{"formula": "NaCl-type YS", "xc": "PET-OMAD-S (machine-learned potential)", "ν (Hill average)": 0.315, "longitudinal sound speed in the polycrystalline material [km s⁻¹]": 5.518, "vt (polycrystal) [km s⁻¹]": 2.870, "Debye temperature from elastic constants [K]": 350.5, "experiment": "Poisson's ratio = 0.284 (single crystal, isotropic average of ultrasonic single-crystal elastic constants), longitudinal speed of sound = 5.794 km/s (single crystal, isotropic average of ultrasonic single-crystal elastic constants), transverse speed of sound = 3.181 km/s (single crystal, isotropic average of ultrasonic single-crystal elastic constants), Debye temperature = 387 K (NaCl structure, from elastic constants, from measured elastic constants)"}
{"formula": "BeLiAs", "sg": "P6̄m2", "xc": "DFT-r2SCAN", "V/N [Å³ per atom]": 14.3, "experiment": "BeLiAs (P4/nmm): volume = 14.57 Å³/atom (diffraction)"}
{"formula": "CdB2GeO6", "sg": "R-3", "xc": "DFT-PBEsol", "GH [GPa]": 71.41, "E_VRH [GPa]": 186.3, "elastic stiffness c11 [GPa]": 352.2, "elastic stiffness c12 [GPa]": 128.7, "elastic stiffness c13 [GPa]": 98.86}
{"formula": "Si₂N₂O", "sg": "Cmc2₁", "case": "+2.25% shear strain between [001] and [100]", "xc": "DFT-r2SCAN", "lowest optical-branch frequency at the BZ center (negative for an imaginary mode) [cm^-1]": 184.8, "⟨ε∞⟩": 3.195, "direction-averaged n(0)": 1.787, "experiment": "unstrained Si2N2O (Cmc21): refractive index = 1.855 (at 589 nm, middle principal value)"}
{"formula": "Ni₂AuPtSi₂", "sg": "P3m1", "xc": "PET-OMat-S (machine-learned potential)", "bulk modulus B [GPa]": 138}
{"formula": "CoNb₂", "sg": "I4/mcm", "case": "+3% biaxial strain in the (110) plane", "xc": "DFT-r2SCAN", "near-Fermi-level density of states (DOS, window half-width ≈ 0.2 eV) [states/eV per atom]": 0.839, "strain energy Es [meV/atom]": 17.45, "direction-averaged in-plane stress σip (positive for tension) [GPa]": 5.879}
{"formula": "Ga₃Sr₃Ge₂SbO₁₄", "sg": "P321", "case": "-1.5% biaxial strain in the (0001) plane", "xc": "SevenNet-l3i5 (machine-learned potential)", "V/N [Å³ per atom]": 13.8}
{"formula": "Al₂La₂Te", "sg": "R3̄m", "xc": "DFT-HSE06", "elastic stiffness c33 [GPa]": 84.92, "elastic stiffness c44 [GPa]": 49.54, "ν (Hill average)": 0.218, "longitudinal sound speed in the polycrystalline material [km s⁻¹]": 4.711, "vt (polycrystal) [km s⁻¹]": 2.829, "Debye temperature from elastic constants [K]": 304.2}
{"formula": "Sn₂HfSe₆", "sg": "R3̄", "xc": "rVV10", "near-Fermi-level density of states (DOS, window half-width ≈ 0.4 eV) [states/eV per atom]": 0.374}
{"formula": "SO₃", "sg": "Pnma", "xc": "DFT-HSE06", "remark": "doubtful: it relaxed to a cell whose proportions differ from the given one's by over 8%", "V/N [Å³ per atom]": 12.9, "experiment": "SO3 (Pna21): volume = 14.49 Å³/atom (diffraction)"}
{"formula": "Ni₂FeMn₃", "sg": "P4/mmm", "case": "+1.5% biaxial strain in the (110) plane", "xc": "SevenNet-l3i5 (machine-learned potential)", "lowest optical-branch frequency at the BZ center (negative for an imaginary mode) [cm^-1]": 125.2}
{"formula": "Cd2Zn5Se7", "sg": "R3m", "xc": "PET-MAD-S 1.6 (machine-learned potential)", "enthalpy of formation [eV atom⁻¹]": -0.82}
{"formula": "Pb₂SSe", "sg": "I4̄2d", "xc": "DFT-HSE06", "remark": "doubtful", "electron effective mass m* [m_e]": 0.47}
{"formula": "Li₄Rb₂PSb", "sg": "Pmm2", "xc": "HISS+SOC", "bulk modulus B [GPa]": 20}
{"formula": "Sc₃S₂", "sg": "R3̄m", "case": "+2.4% uniaxial strain along [0001]", "xc": "HISS", "near-Fermi-level density of states (DOS, window half-width ≈ 0.2 eV) [states/eV per atom]": 0.520}
{"formula": "SrGa2Ge2", "sg": "P-3m1", "xc": "WC", "enthalpy of formation [eV atom⁻¹]": -0.40}
{"formula": "SnCuScMg", "sg": "F4̄3m", "xc": "HISS", "remark": "doubtful", "near-Fermi-level density of states (DOS, window half-width ≈ 0.2 eV) [states/eV per atom]": 0.337, "mean Fermi speed [10⁵ m/s]": 5.057}
{"formula": "ZrNbCB", "sg": "P4/mmm", "xc": "SCAN+rVV10", "enthalpy of formation [eV atom⁻¹]": -0.66}
{"formula": "SnPtMg₂", "sg": "P6₃/mmc", "xc": "r2SCAN-L", "near-Fermi-level density of states (DOS, window half-width ≈ 0.2 eV) [states/eV per atom]": 0.210}
{"formula": "Zn₂PdBa", "sg": "R3̄m", "xc": "HSE12s+SOC", "lowest optical-branch frequency at the BZ center (negative for an imaginary mode) [cm^-1]": 47.13}
{"formula": "ScLuN₂", "sg": "P3m1", "xc": "optB88-vdW", "near-Fermi-level density of states (DOS, window half-width ≈ 0.4 eV) [states/eV per atom]": 0.041}
{"formula": "Hg₄SeTe₃", "sg": "Pm", "case": "on the lattice of Cd4SeTe3", "xc": "DFT-HSE06", "calculated VBM–CBM gap [eV]": 0.00}
{"formula": "Zn₄ScCa", "sg": "Pmmm", "case": "-1% biaxial strain in the (001) plane", "xc": "r2SCAN+D3(BJ)", "near-Fermi-level density of states (DOS, window half-width ≈ 0.2 eV) [states/eV per atom]": 0.481, "strain energy Es [meV/atom]": 1.602, "direction-averaged in-plane stress σip (positive for tension) [GPa]": -1.445}
{"formula": "Zn₂Mg₃O₅", "sg": "R3̄m", "case": "+1.6% biaxial strain in the (0001) plane", "xc": "DFT-r2SCAN", "strain energy Es [meV/atom]": 5.543, "direction-averaged in-plane stress σip (positive for tension) [GPa]": 5.937}